Simulation summary

Calculations on the (11-20) surface of NbAu2 (P6/mmm) (11.6 Å film) with r2SCAN meta-GGA yield a N(E) within ~0.2 eV of E_F of 0.870 states/eV per atom.

With DFT (PBEsol), we obtain for the (010) face of Ni2VP3 (nickel vanadium phosphide) (Pmc2_1, #26) (t_film = 8.6 Å) a N(E) within ~0.2 eV of E_F of 0.689 states/eV per atom, a degree of spin polarisation around E_F of -12.46 % and a maximum local spin moment of 0.733 μB.

In the lab, CoNi3 (alloy, Fm-3m) shows an ordered moment of 1.9 μB (for Co, neutron diffuse scattering). With PBEsol+SOC, we obtain for CoNi3 (P4/mmm) a N(E) within ~0.2 eV of E_F of 1.181 states/eV per atom, a maximum local spin moment of 1.685 μB and a maximum absolute local orbital moment of 0.066 μB.

With DFT-LDA, we obtain for a (110)-oriented intermetallic LaYAl2 surface (P4/mmm, #123) (t_film = 10.3 Å) a N(E) within ~0.2 eV of E_F of 0.661 states/eV per atom.

With optB88-vdW, we obtain for Sn2GeSi (Ama2, #40) a N(E) within ~0.2 eV of E_F of 0.090 states/eV per atom.

Calculations on a (100)-oriented intermetallic Pt4Pd4Bi surface (I4/mmm, #139) (t_film = 12.7 Å) with HSE06 hybrid DFT yield a N(E) within ~0.2 eV of E_F of 0.632 states/eV per atom.

With r2SCAN meta-GGA, we obtain for a thin film exposing the (101) face of intermetallic Ta3WMn2 (roughly 12 Å in thickness, a {310} face of the cubic parent, outermost manganese substituted with chromium) a N(E) within ~0.2 eV of E_F of 0.647 states/eV per atom, a degree of spin polarisation around E_F of 12.13 % and a maximum local spin moment of 3.698 μB.

With DFT (PBEsol), we obtain for a (10-10)-oriented intermetallic ScPtNiGa surface (P6_3mc, #186) (t_film = 14.4 Å) a N(E) within ~0.2 eV of E_F of 0.608 states/eV per atom.